* half-Heusler ZrNiSn (F-43m), (331) surface, no spin: r2SCAN meta-GGA (remark: may be polar) surface energy per unit area 2.1 J/m^2
* SiO2 (Cm): r2SCAN meta-GGA mean atomic volume 19 Å3/atom; vs measured: volume 18.43 Å³/atom (298 K, diffraction)